Computed values

## Mo4Ge3Si5 in P4mm, Ta substituting for Mo (site 4 of 4), 1 in 16
r²SCAN+D3(BJ)-ATM results
energy of substitution: 0.25 eV

## chalcopyrite-type zinc germanium phosphide, Ge-site Pb (PbGe), Pb doping level: 25%
r²SCANh results
computed max. energy gap near EF: 1.476 eV
computed energy gap between occupied and unoccupied states: 1.476 eV
expt.: undoped ZnGeP2 (I-42d): band gap 2.0 eV (single crystal, absorption edge and electroreflectance)

## La2Ni3AuAs4 in P-4m2, neutral Ni-on-La antisite, 30-atom cell, from the pure elements
PBEsol results
E_form: 4.94 eV

## Sr5Bi3 in P63/mcm, Sr-site Y (YSr) (3-fold site), 1 of 20 replaced
r2SCAN results
lattice parameter a: 9.678 Å
c lattice constant: 7.549 Å
mean dopant-site bond length (CN = 3): 3.236 Å
ΔV_atom/V_atom: -1.443 %

## Ti6AlPb in P-3m1
vdW-DF3-opt1 results
density of states within about 0.4 eV of the Fermi energy: 1.159 states/eV per atom

## Sr3NbAl2O9 in P-3m1, neutral antisite Nb on the Al sublattice (NbAl), 45-atom simulation cell, with respect to the elemental phases
HSE06 results
remark: doubtful: it includes the strain energy of another functional's geometry
E_form: -5.30 eV

## Zr2CuSi4 in Cmcm, (001) face, 9.2 Å thick film
LDA results
E_vac − EF: 4.65 eV

## ZrTiSn, (001)-oriented slab, thickness ≈ 8 Å, indices referred to the ordered cell, Si substituted for the outermost Sn
PBEsol+SOC results
E_vac − EF: 3.58 eV